Computed values

| compound | space group | theory | result | experiment |
|---|---|---|---|---|
| NbSi8V2W | Pmmm, no. 47 | PET-OMat-S (machine-learned potential) | shear modulus (Hill average) 128.1 GPa; Young's modulus (Hill average) 308.7 GPa; Poisson's ratio (Hill average) 0.205; longitudinal speed of sound in a polycrystal 7.497 km/s; transverse speed of sound in a polycrystal 4.564 km/s; elastic Debye temperature 629.2 K | - |
| ordered In0.5Ga0.5S0.5Se0.5 | P-6m2, no. 187 | PET-MAD-S 1.6+D3(BJ) (machine-learned potential) | shear modulus (Hill average) 18.42 GPa; Young's modulus (Hill average) 46.47 GPa; elastic constant C11 87.91 GPa; elastic constant C12 28.27 GPa; elastic constant C13 12.99 GPa; elastic constant C33 38.11 GPa | - |
| Cr3Hf3N8Nb2 | Pm, no. 6 | MACE-MPA-0 (machine-learned potential) | shear modulus (Hill average) 90.16 GPa; Young's modulus (Hill average) 238.6 GPa; Poisson's ratio (Hill average) 0.323; longitudinal speed of sound in a polycrystal 5.900 km/s; transverse speed of sound in a polycrystal 3.016 km/s; elastic Debye temperature 461.4 K | - |
| AlB2-type TaB2 | P6/mmm | PET-OMat-S (machine-learned potential) | shear modulus (Hill average) 200.4 GPa; Young's modulus (Hill average) 489.3 GPa; elastic constant C11 593.9 GPa; elastic constant C12 134.1 GPa; elastic constant C13 197.3 GPa; elastic constant C33 406.7 GPa | shear modulus = 228 GPa (powder), Young's modulus = 550 GPa |